Computed values

crystal  symmetry  case  method  remark  result  measured
Cr6O  P-31m  -  hybrid DFT (HSE06)  -  lowest zone-centre optic mode frequency (negative when imaginary) 84.44 cm⁻¹  -
FePdPt2  P4/mmm  -1.5% uniaxial strain along [110]  hybrid DFT (HSE06)  -  density of states within about 0.2 eV of the Fermi energy 0.426 states/eV per atom; maximum local spin moment 3.830 μB; total energy per atom referenced to zero strain 3.204 meV per atom; tension-positive uniaxial stress -4.419 GPa  -
orthorhombic TaAgCs$_{2}$Se$_{4}$  Fddd  uniaxial strain ∥ [010]: -1%  rVV10  -  computed minimum direct band gap 2.220 eV  -
orthorhombic Ga$_{2}$Zr$_{3}$Hf  Fmm2  -  DFT (LDA)  -  density of states within about 0.2 eV of the Fermi energy 1.018 states/eV per atom  -
1T-VSe$_{2}$  -  uniaxial strain ∥ [0001]: +1%  r²SCAN+D3(BJ)  -  lowest zone-centre optic mode frequency (negative when imaginary) 124.4 cm⁻¹  -
stannite SnHgCu$_{2}$S$_{4}$  -  -  N12  doubtful: the gap is so narrow that the bands may be crossed or inverted  computed minimum direct band gap 0.077 eV  band gap = 0.9 eV (powder, diffuse reflectance)
hexagonal NiCuV  P$\bar{6}$m2  -  DFT (LDA)  -  density of states within about 0.2 eV of the Fermi energy 0.880 states/eV per atom; avg. Fermi velocity v$_{F}$ 2.974 10⁵ m/s  -
tetragonal ZrTa$_{2}$C$_{3}$  P4/nmm  -  DFT (PBEsol)  -  ΔH$_{f}$ -0.8 eV per atom  -